DFT results

Task: estimate the PBE result for TiGe (F-43m, No. 216).
Answer: calculated band gap 0.2 eV

Q: What does LDA give for Zn₂MgO₃ (Cm, No. 8) (biaxially strained by +0.8% in the (001) plane)?
A: The calculated smallest direct gap is 1.478 eV.
Experimentally, Zn2MgO3 (alloy, P63mc) has a band gap of 3.99 eV (film, optical transmission).

Q: What does PBE+D3(BJ) give for lanthanum oxide (P6/mmm, No. 191) (starting from the P-62m structure)?
A: The energy of formation is -3.2 eV per atom.
In the lab, La2O3 (A-type hexagonal, P-3m1) shows a formation enthalpy of -1793.7 kJ/mol.

Q: What does rigid-ion Morse (force field) give for MgZnO2 (P4/mmm) (-1% uniaxial strain along [100]) (remark: without LO-TO splitting)?
A: The top optical phonon is 661 cm⁻¹.

Q: What does MACE-MPA-0 (machine-learned potential) give for Mg₃Cd₃S₅Se (P3m1, No. 156)?
A: The energy of formation is -1.0 eV per atom.

Q: What does PBEsol give for CaCdPb (P-62m)?
A: The lattice constant a is 7.692 Å, the lattice constant c is 4.742 Å, the density is 7.374 g/cm³ and the mean distance to the nearest neighbour is 3.074 Å.

Q: What does rev-vdW-DF2 give for zinc blende copper(I) bromide (biaxially strained by +2% in the (001) plane)?
A: The lowest optical phonon at the zone centre (negative if imaginary) is 122.3 cm⁻¹.

Q: What does PBEsol give for WIn₆O₁₂ (R-3, No. 148) (ε = +1% along [1-100], all other strain components zero)?
A: The energy relative to the unstrained cell is 0.788 meV/atom and the uniaxial stress, positive in tension is 2.326 GPa.